First-principles data

Crystal	Space group	Functional	Remark	top zone-centre optical mode [cm⁻¹]	experiment
MgCuZn2Se4	#121	PBEsol	without LO-TO splitting	278	-
Ba2InTe4	P21/m	PBEsol	without LO-TO splitting	189	-
ordered In0.8Ga0.2As	#82	PBEsol	without LO-TO splitting	241	In0.8Ga0.2As (alloy, F-43m): highest zone-centre phonon 250 cm⁻¹ (far-infrared reflectivity)
Fr2PdH6	#225	PET-MAD-S 1.6 (machine-learned potential)	without LO-TO splitting	2061	-